Simulation summary

formula  space group  system  experiment  method  remark  result
Ni2FeCo  I-4m2, no. 119  -  -  DFT (LDA)  -  μ_orb of the most magnetic element 0.055 μB
GaCoF6  R-3  at 7.5 GPa  -  DFT-r2SCAN  -  atomic volume 10 A^3/atom
CsAlAsH  P3m1, no. 156  +0.8% biaxial strain parallel to (0001)  -  DFT-HSE06  -  average electron effective mass 0.19 m₀
VW2Si6  Immm, no. 71  -  -  vdW-DF  -  computed electronic band gap 0.0 eV
YCoGa5  P4/mmm  -  -  DFT-PBEsol  -  atomic volume 17 A^3/atom
SnPtS4  P-4m2, no. 115  +3% uniaxial deformation along [001], cell otherwise fixed  -  DFT (LDA)  -  computed minimum direct band gap 1.436 eV
zinc(II) sulfide  P3m1, no. 156  -1% biaxial strain parallel to (10-10)  unstrained ZnS (F-43m): band gap 3.7 eV (295 K, optical transmission)  GW (G0W0 from r2SCAN)  doubtful: the k-mesh, or the interpolation on it, may be too coarse  computed minimum direct band gap 3.571 eV
L10 NiFe  P4/mmm, no. 123  +2.25% uniaxial strain parallel to [110]  unstrained NiFe (P4/mmm): volume 11.49 Å³/atom (diffraction)  DFT (LDA)  -  atomic volume 10 A^3/atom
carbon ditelluride  P42/mnm, no. 136  -  -  rev-vdW-DF2  -  average electron effective mass 0.61 m₀
FeSCl7  P1  -  -  PET-OMat-S+D3(BJ) (machine-learned potential)  -  ΔE_f -0.8 eV/atom
Nb7Sn  I4/mmm, no. 139  -  -  DFT-PBEsol  -  ΔE_f -0.1 eV/atom
Mn4Co3Pt  P4/mmm, no. 123  -  -  DFT-HSE06  -  net magnetization 2.5 μ_B/atom